{"formula": "monoclinic SnGe3SSe3", "sg": "No. 6", "case": "+3% [001] uniaxial strain", "xc": "rev-vdW-DF2", "lattice constant a [Å]": 4.379, "lattice constant b [Å]": 3.909, "lattice constant c [Å]": 11.34, "density [g/cm³]": 5.181, "mean distance to the nearest neighbour [Å]": 2.569, "shortest distance from Se to its first shell of neighbours [Å]": 2.580}
{"formula": "GaSe", "sg": "I4/mcm", "xc": "r2SCAN meta-GGA", "lattice constant a [Å]": 7.792, "lattice constant c [Å]": 6.266, "density [g/cm³]": 5.192, "mean distance to the nearest neighbour [Å]": 2.605, "shortest distance from Ga to its first shell of neighbours [Å]": 2.429, "longest distance from Ga to its first shell of neighbours [Å]": 3.294, "experiment": "GaSe (hexagonal, P63/mmc): density 5.03 g/cm³"}
{"formula": "trigonal In8Te2Se3S3", "sg": "No. 156", "xc": "PBE+D3(BJ)", "lattice constant a [Å]": 4.039, "lattice constant c [Å]": 33.27, "density [g/cm³]": 5.323, "mean distance to the nearest neighbour [Å]": 2.657}
{"formula": "orthorhombic Ba4HfZrTi2O12", "sg": "No. 38", "case": "-1% isotropic strain within the (100) plane", "xc": "DFT (PBE)", "lattice constant a [Å]": 8.217, "lattice constant b [Å]": 8.182, "lattice constant c [Å]": 8.332, "density [g/cm³]": 6.562, "mean distance to the nearest neighbour [Å]": 2.144, "shortest distance from Zr to its first shell of neighbours [Å]": 2.049}
{"formula": "cubic FeCl3", "sg": "No. 221", "case": "under 4 GPa", "xc": "DFT (PBEsol)", "lattice constant a [Å]": 4.581, "density [g/cm³]": 2.802, "mean distance to the nearest neighbour [Å]": 2.290, "shortest distance from Cl to its first shell of neighbours [Å]": 2.290, "longest distance from Cl to its first shell of neighbours [Å]": 2.290, "change in volume [%]": -6.498, "experiment": "FeCl3 (R-3) at ambient pressure: density 2.898 g/cm³ (298 K)"}
{"formula": "goethite (HFeO2)", "sg": "Pnma", "xc": "DFT (PBE)", "lattice constant a [Å]": 10.03, "lattice constant b [Å]": 3.020, "lattice constant c [Å]": 4.662, "density [g/cm³]": 4.181, "mean distance to the nearest neighbour [Å]": 1.434, "shortest distance from Fe to its first shell of neighbours [Å]": 1.882, "experiment": "a = 9.951, b = 3.018, c = 4.598 Å (273 K, diffraction, on the paper's own axes), density 4.28 g/cm³ (goethite (α))"}
{"formula": "tetragonal Ni2Cu3", "sg": "No. 139", "case": "+2% [110] uniaxial strain", "xc": "DFT (PBEsol)", "lattice constant a [Å]": 2.498, "lattice constant c [Å]": 17.53, "density [g/cm³]": 9.353, "mean distance to the nearest neighbour [Å]": 2.460, "shortest distance from Cu to its first shell of neighbours [Å]": 2.458, "longest distance from Cu to its first shell of neighbours [Å]": 2.542}
{"formula": "monoclinic In5Sn", "sg": "No. 12", "case": "+1.5% isotropic strain within the (010) plane", "xc": "DFT (PBEsol)", "lattice constant a [Å]": 16.95, "lattice constant b [Å]": 3.351, "lattice constant c [Å]": 5.667, "density [g/cm³]": 7.378, "mean distance to the nearest neighbour [Å]": 3.281, "shortest distance from In to its first shell of neighbours [Å]": 3.280}
{"formula": "omega-Zr", "xc": "DFT-LDA", "lattice constant a [Å]": 4.926, "lattice constant c [Å]": 3.088, "density [g/cm³]": 7.004, "mean distance to the nearest neighbour [Å]": 2.925, "experiment": "a = 5.036, c = 3.109 Å (ω, 298 K, metastable, retained after high pressure), density 6.59 g/cm³ (ω)"}
{"formula": "FeSO4", "sg": "Pnma", "xc": "DFT (PBEsol)", "lattice constant a [Å]": 8.683, "lattice constant b [Å]": 6.681, "lattice constant c [Å]": 4.807, "density [g/cm³]": 3.618, "mean distance to the nearest neighbour [Å]": 1.568, "shortest distance from S to its first shell of neighbours [Å]": 1.474, "experiment": "a = 8.704, b = 6.801, c = 4.787 Å (293 K, diffraction, on the paper's own axes); FeSO4 (orthorhombic): density 3.65 g/cm³ (298 K)"}
{"formula": "TiSnS3Se", "sg": "P3m1", "case": "+1.6% biaxial strain in the (0001) plane", "xc": "PBE+D3(BJ)", "lattice constant a [Å]": 3.615, "lattice constant c [Å]": 11.43, "density [g/cm³]": 4.385, "mean distance to the nearest neighbour [Å]": 2.530, "shortest distance from Se to its first shell of neighbours [Å]": 2.601, "longest distance from Se to its first shell of neighbours [Å]": 2.601}
{"formula": "trigonal ScInGa2O6", "sg": "No. 156", "case": "under 4 GPa", "xc": "DFT (PBEsol)", "lattice constant a [Å]": 3.294, "lattice constant c [Å]": 12.05, "density [g/cm³]": 5.796, "mean distance to the nearest neighbour [Å]": 2.000, "shortest distance from In to its first shell of neighbours [Å]": 2.175, "longest distance from In to its first shell of neighbours [Å]": 2.184}
{"formula": "Al", "sg": "Fm-3m", "xc": "r2SCAN meta-GGA", "lattice constant a [Å]": 3.989, "density [g/cm³]": 2.824, "mean distance to the nearest neighbour [Å]": 2.820, "shortest distance from Al to another atom [Å]": 2.820, "experiment": "a = 4.04 Å, density 2.702 g/cm³ (cubic)"}
{"formula": "CsRb3Co2O5", "sg": "C2/c", "xc": "PBE+U", "lattice constant a [Å]": 7.192, "lattice constant b [Å]": 17.85, "lattice constant c [Å]": 7.417, "β of the conventional cell [°]": 105.1}
{"formula": "Mg2Cd", "sg": "Cmcm", "case": "+2.4% uniaxial strain along [010]", "xc": "DFT (PBE)", "lattice constant a [Å]": 3.241, "lattice constant b [Å]": 16.36, "lattice constant c [Å]": 5.002, "density [g/cm³]": 4.033, "mean distance to the nearest neighbour [Å]": 3.104, "shortest distance from Mg to its first shell of neighbours [Å]": 3.093}
{"formula": "orthorhombic Sn2CSe6", "sg": "No. 21", "case": "under 4.5 GPa", "xc": "DFT (PBEsol)", "lattice constant a [Å]": 5.749, "lattice constant b [Å]": 12.69, "lattice constant c [Å]": 7.095, "density [g/cm³]": 4.640, "mean distance to the nearest neighbour [Å]": 2.207, "shortest distance from Se to its first shell of neighbours [Å]": 1.951}
{"formula": "beta-TaNO", "sg": "P21/c", "case": "-2.4% uniaxial strain along [001]", "xc": "DFT (PBE)", "lattice constant a [Å]": 5.023, "lattice constant b [Å]": 5.098, "lattice constant c [Å]": 5.096, "density [g/cm³]": 10.89, "mean distance to the nearest neighbour [Å]": 2.038, "shortest distance from N to its first shell of neighbours [Å]": 2.061, "experiment": "TaNO (baddeleyite (monoclinic), P21/c): a = 4.967, b = 5.035, c = 5.183 Å (300 K, powder XRD, on the paper's own axes)"}
{"formula": "rhombohedral Er3V2Se8", "sg": "No. 167", "xc": "DFT (PBE)", "lattice constant a [Å]": 8.999, "lattice constant c [Å]": 26.83}
{"formula": "trigonal Ni7Ge2Si2", "sg": "No. 156", "xc": "DFT (PBEsol)", "lattice constant a [Å]": 3.885, "lattice constant c [Å]": 9.789, "density [g/cm³]": 7.947, "mean distance to the nearest neighbour [Å]": 2.307}
{"formula": "orthorhombic TiRu3O8", "sg": "No. 71", "case": "+0.8% isotropic strain within the (001) plane", "xc": "r2SCAN meta-GGA", "lattice constant a [Å]": 6.057, "lattice constant b [Å]": 6.516, "lattice constant c [Å]": 6.465, "density [g/cm³]": 6.236, "mean distance to the nearest neighbour [Å]": 1.948, "shortest distance from O to its first shell of neighbours [Å]": 1.922}
{"formula": "hexagonal CaNi2Zn3", "sg": "No. 191", "xc": "DFT (PBE)", "lattice constant a [Å]": 9.035, "lattice constant c [Å]": 4.053, "experiment": "a = 8.981, c = 4.066 Å (single crystal, 298 K, single-crystal X-ray diffraction)"}
{"formula": "monoclinic ZrW2Mo", "sg": "No. 10", "case": "under 10 GPa", "xc": "DFT (PBE)", "lattice constant a [Å]": 2.797, "lattice constant b [Å]": 4.534, "lattice constant c [Å]": 5.278, "density [g/cm³]": 14.01, "mean distance to the nearest neighbour [Å]": 2.732}
{"formula": "trigonal CuGe2SnO5", "sg": "No. 156", "case": "-0.75% [1-100] uniaxial strain", "xc": "rev-vdW-DF2", "lattice constant a [Å]": 3.159, "lattice constant c [Å]": 15.25, "density [g/cm³]": 5.104, "mean distance to the nearest neighbour [Å]": 2.011, "shortest distance from Sn to its first shell of neighbours [Å]": 2.090, "longest distance from Sn to its first shell of neighbours [Å]": 2.117}
{"formula": "PtSn4-type IrSn4", "case": "-1.5% isotropic strain within the (001) plane", "xc": "r2SCAN meta-GGA", "lattice constant a [Å]": 6.249, "lattice constant b [Å]": 11.49, "lattice constant c [Å]": 6.385, "density [g/cm³]": 9.665, "mean distance to the nearest neighbour [Å]": 2.743, "shortest distance from Ir to its first shell of neighbours [Å]": 2.743}